Simulation summary

formula; space group; case; experimental value; method; remark; result
Rh3NiB2; C2/m; (100) surface, 10.9 Å film; -; HSE06; -; calculated bandgap energy 0.00 eV
LiVF₄; Cmmm; -; -; r2SCAN; -; "DOS within ~0.4 eV of EF 0.080 states/eV per atom; spin polarisation near the Fermi level 100 %; largest atomic spin magnetic moment 1.870 Bohr magnetons"
Hf₂VTa₆C₆; Immm; -; -; PET-OMat-S (machine-learned potential); -; bulk modulus B 219 GPa
MgLaSn6; P4/mmm; neutral Mg-on-La antisite, 32-atom cell; -; r2SCAN; -; "mean radial displacement of the defect's first coordination shell (positive outward) -0.086 angstrom; maximum host-atom displacement 0.099 angstrom"
ScRuGa5; P4/mmm; Hf substituting for Sc, 1 in 4; -; r2SCAN+SOC; -; DOS within ~0.4 eV of EF 0.339 states/eV per atom
Hf₂TiSSe₅; Cm; -; -; HSE06+D3(BJ); -; "calculated largest energy gap near the Fermi level 0.726 eV; calculated occupied-unoccupied gap 0.726 eV"
Ca2Mg5Y; I4/mmm; -; -; PBEsol; -; bulk modulus B 33 GPa
rhombohedral GST427; -; neutral Te on the Sb site, 52-atom cell, from the pure elements; -; LDA; -; E_form 0.87 eV
La₃ScO₆; Amm2; neutral Sc on the La site (site 2 of 2), 30-atom cell, from the pure elements; -; HSE06; doubtful: it includes the strain energy of another functional's geometry; E_form 0.67 eV
AgBSe2; I-42d; (110) surface, 4.0 Å film; -; r2SCAN; -; E_vac − E_CBM 3.61 eV
PdSnSe₃; -; P substituting for Se (next to 3 Pd) in a sheet, 1 in 12; -; TM; doubtful: the average over energy may be far from the value at the Fermi level itself, and can even change the other way; DOS within ~0.4 eV of EF 0.358 states/eV per atom
Ga₅Al₇; C2/m; -; -; PBEsol; -; lowest optical-branch frequency at the BZ center (negative for an imaginary mode) 28.76 cm^-1
Y₃C₂; P-3m1; (11-20)-oriented surface, 7.2 Å film; -; r2SCAN; -; E_vac − E_CBM 2.18 eV
KAu2PSe4; I222; -; -; PBEsol; -; "photon energy at which the absorption coefficient reaches 10 μm⁻¹ 1.993 eV; reflectance (589 nm) 32.16 %; real part of the complex refractive index at 589 nm 3.507; absorption index k at 589 nm 0.606; real part of the complex refractive index at 193 nm 2.041; absorption index k at 193 nm 1.764"
MnCN2; R-3m; O substituting for N, 1 in 16; undoped MnCN2 (R-3m): band gap 3.4 eV (powder, 295 K, N K-edge X-ray emission and absorption); HSE06; -; "calculated largest energy gap near the Fermi level 3.035 eV; calculated occupied-unoccupied gap 0.000 eV"
PtNi₈; I4/mmm; (100)-oriented surface, 3.7 Å film; -; HSE06; doubtful: the cells may be in different spin or electronic states, so their differences needn't come from the stated change; "DOS within ~0.2 eV of EF 0.203 states/eV per atom; spin polarisation near the Fermi level -4.16 %; largest atomic spin magnetic moment 1.234 Bohr magnetons"
ordered CdSnSe₀.₂₅S₁.₂₅Te₀.₅; I4mm; -; -; r2SCAN; -; "crystal density 5.837 g cm⁻³; average nearest-neighbor distance ⟨dNN⟩ 2.725 angstrom; a-axis length 5.807 angstrom; length of lattice vector c 23.94 angstrom; average distance d_avg from Se to the 6 nearest atoms 2.913 angstrom; average distance d_avg from S to the 6 nearest atoms 2.923 angstrom"
K₂MgSnS₄; I-42m; -; -; r2SCAN; -; volume 25.1 Å3/atom
D019 Ni₃In; -; (0001)-oriented surface, 10.4 Å film; -; r2SCAN; -; "average nearest-neighbor distance ⟨dNN⟩ 2.502 angstrom; height difference between the highest and lowest nuclei in the film 8.803 angstrom; minimum atomic pair distance r_min 2.441 angstrom"
Cs₃MnO₃; P1; -; -; HSE06; -; "calculated largest energy gap near the Fermi level 3.006 eV; calculated occupied-unoccupied gap 3.006 eV; largest atomic spin magnetic moment 3.294 Bohr magnetons"
gadolinium orthoaluminate perovskite; Pnma; Cd substituting for Al, 1 in 8; -; PBEsol; doubtful; total spin magnetic moment of the cell 57 Bohr magnetons
Mn₂B (dimanganese boride); I4/mcm; -; -; optB86b-vdW; -; DOS within ~0.2 eV of EF 0.838 states/eV per atom
Ru2Co3Ni2; R3m; -; -; r2SCAN; -; "DOS within ~0.4 eV of EF 1.164 states/eV per atom; spin polarisation near the Fermi level -35.00 %; largest atomic spin magnetic moment 2.057 Bohr magnetons"
K₆H₄ClF; C2/m; -; -; PBEsol; -; static dielectric constant κ 8.4
Fe3Pt2; -; (001) film, about 9 Å thick ({100} on the underlying cubic axes), with Mn for the outermost Fe; -; LDA; -; magnetic moment 2.20 μB/atom
CmPt₂; Fd-3m; neutral Pt substituting for Cm, 24-atom cell, Cm-rich; -; r2SCAN; -; E_form 3.44 eV
Ti₄In₂C; I4₁/amd; (001)-oriented surface, 6.4 Å film; -; HSE06; -; calculated bandgap energy 0.00 eV
PtNi₃; R-3m; (10-10)-oriented surface, 5.3 Å film; -; HSE06; -; "DOS within ~0.2 eV of EF 0.303 states/eV per atom; spin polarisation near the Fermi level -15.83 %; largest atomic spin magnetic moment 1.353 Bohr magnetons"
MoAl; Fd-3m; (110)-oriented surface, 8.7 Å film; -; v2-sregTM; -; DOS within ~0.2 eV of EF 0.626 states/eV per atom
NbCl₃Br; C2/m; -; -; r2SCAN+D3(BJ); -; electron effective mass 2.20 m_e
Cd4ZnS4Se; Imm2; (010) surface, 8.1 Å film; -; LDA; -; E_vac − E_CBM 4.47 eV
CdBiSb; P3m1; (11-20)-oriented surface, 8.5 Å film; -; LDA; -; DOS within ~0.2 eV of EF 0.251 states/eV per atom